{"formula": "CSe2", "sg": "C2/c", "xc": "PET-OMAD-S+D3(BJ) (machine-learned potential)", "volume [Å³ per atom]": 24.5}
{"formula": "CdCsAs3O6", "sg": "R3, rhombohedral", "xc": "MACE-MPA-0 (machine-learned potential)", "volume [Å³ per atom]": 21.7}
{"formula": "intermetallic TiNiCo2", "sg": "P4/mmm, tetragonal", "case": "P = 7.5 GPa", "xc": "rMS-RPBEl", "volume [Å³ per atom]": 11.2}
{"formula": "GaSeBr7", "sg": "Pc", "case": "+2% uniaxial strain along [100]", "xc": "SevenNet-l3i5+D3(BJ) (machine-learned potential)", "volume [Å³ per atom]": 33.7, "measured": "unstrained GaSeBr7 (Pc): volume 33.69 Å³/atom (208 K, diffraction)"}
{"formula": "intermetallic SmPt2Zn2", "sg": "P4/mmm, tetragonal", "xc": "r2SCAN", "volume [Å³ per atom]": 19.2}
{"formula": "ZrP2O6F2", "sg": "P-3m1, trigonal", "xc": "HSE06+D3(BJ)", "volume [Å³ per atom]": 13.4}
{"formula": "HfOI2", "sg": "R3m", "case": "at 0.5 GPa", "xc": "LDA", "volume [Å³ per atom]": 22.3}
{"formula": "SrMgAg2In2", "sg": "P-3m1", "xc": "HSE12s", "volume [Å³ per atom]": 25.4}
{"formula": "ZnBeSeTe", "sg": "P222_1, orthorhombic", "xc": "PET-OMAD-S (machine-learned potential)", "volume [Å³ per atom]": 22.2}
{"formula": "Bi2Cd2MgCaBa2As2", "sg": "Cm, monoclinic", "xc": "r2SCAN", "volume [Å³ per atom]": 30.7}
{"formula": "ZnAlGaSe2Te2", "sg": "C2", "xc": "PET-OMat-S (machine-learned potential)", "volume [Å³ per atom]": 28.4}
{"formula": "rubidium cobalt bismuth chloride RbCoBiCl6", "sg": "P312, trigonal", "case": "FM ordering", "xc": "vdW-DF", "remark": "doubtful: it relaxed to a cell whose proportions differ from the given one's by over 8%", "volume [Å³ per atom]": 32.1}